Computed values

GW (G0W0@PBEsol) predicts that gallium nitride (under 8 GPa) has a theoretical VBM–CBM gap of 3.43 eV. As measured, GaN (P63mc) at ambient pressure has a band gap of 3.34 eV.
LDA predicts that TiIn2CoO6 in P-6m2 has an average DOS within approximately ±0.2 eV of the Fermi level of 0.372 states/eV per atom and a spin polarisation in the vicinity of the Fermi level of -57.97 %.